orthorhombic Ti8PbGe3 (Imm2)
functional: DFT (r2SCAN)
longest Ge–neighbour distance in the first coordination sphere: 2.995 Å

cubic AlN (F-43m)
functional: DFT (LDA)
mean high-frequency relative permittivity: 4.544
zero-frequency electronic refractive index (directional average): 2.132
optical anisotropy Δn (ne − no): 0.000
experiment: electronic permittivity = 4.2 (zinc blende); AlN (P63mc): refractive index = 2.1

monoclinic Sr3CaZn2N3Cl3 (Cm)
functional: HISS
remark: doubtful: it includes the strain energy of another functional's geometry
alloy formation enthalpy from the R3m parent compounds SrCaNCl and SrZnNCl: -57.54 meV atom⁻¹

tetragonal RuPt2Zn (P4/mmm)
functional: DFT-PBEsol
atomic volume: 14.2 Å³/atom

tetragonal NaYS2 (I4_1/amd)
functional: hybrid DFT (HSE06)
computed bandgap energy: 3.07 eV
experiment: NaYS2 (R-3m): band gap = 4.01 eV (doped, band edge in photoluminescence excitation)

Y2Sc2AlN5 (R-3m)
functional: DFT-PBEsol
minimum optical phonon frequency ω_min at the Γ point (imaginary modes negative): 92.17 1/cm

La2ZrNbGe2 (Immm)
functional: DFT (r2SCAN)
ρ_calc: 6.842 g cm⁻³
mean nearest-neighbour distance: 2.919 Å
lattice constant a: 3.973 Å
lattice parameter b: 4.323 Å
c-axis lattice parameter: 17.16 Å
average Nb-site bond length (8 nearest neighbors): 2.864 Å

tetragonal Mg2NbPd3 (P4/mmm), -1% biaxial strain in the (100) plane
functional: MACE-MPA-0 (machine-learned potential)
strain energy per atom: 1.941 meV atom⁻¹
⟨σ∥⟩ (tension positive): -1.905 GPa

orthorhombic Ga5P2As2Sb (Imm2)
functional: DFT-PBEsol
electron effective mass: 0.04 m₀

monoclinic BeZnCd2S2Se2 (Pm)
functional: DFT (r2SCAN)
atomic volume: 22.4 Å³/atom

hexagonal MgRhSi (P-62m), on the lattice of MgRhGa
functional: DFT-PBEsol
electrical resistivity at 300 K: 47.0 micro-ohm cm

monoclinic LaBiInS4Cl (Cm)
functional: DFT-PBEsol
mean high-frequency relative permittivity: 9.446
zero-frequency electronic refractive index (directional average): 3.073

cubic Cs2SrCdCl6 (Fm-3m)
functional: hybrid DFT (HSE06)
computed bandgap energy: 5.56 eV

hexagonal Mo2BGe (P6_3/mmc)
functional: DFT-PBEsol
compression modulus: 225 GPa

tetragonal MnCuAl (P4/nmm)
functional: MACE-MPA-0 (machine-learned potential)
ΔEf: -0.25 eV atom⁻¹

monoclinic ScNbO4 (C2/c), on the lattice of LuNbO4
functional: RS-DDH
computed bandgap energy: 5.24 eV
experiment: ScNbO4 (P2/c): optical gap = 4.8 eV (from a fit with excitons, not a Tauc plot, at room temperature, by diffuse reflectance, on a powder)